B4NP2As (#38), under 4 GPa pressure; PBE; volume: 11 Å³/atom
Ge2Bi2Te5 (#160); rev-vdW-DF2; volume: 32 Å³/atom
Hg3SSeTe (#156); Stillinger-Weber (force field); elastic constant C44: 16.37 GPa; Poisson's ratio (Hill average): 0.351; longitudinal speed of sound in a polycrystal: 3.004 km/s; transverse speed of sound in a polycrystal: 1.439 km/s; elastic Debye temperature: 157.3 K
KAg2SbS4 (#121); PET-OMAD-S (machine-learned potential); volume: 25 Å³/atom [experimental value: volume = 25.01 Å³/atom (diffraction)]
Mg4CuO5 (#87); PBE; formation energy: -2.2 eV/atom
TaPtAl2 (#26); PBEsol; volume: 16 Å³/atom
ordered WSe1.5S0.5 (#8), ε_biax = +2.4% in the (001) plane; rev-vdW-DF2; volume: 21 Å³/atom
Y2InN3 (P-3m1); HSEsol; calculated band gap: 1.6 eV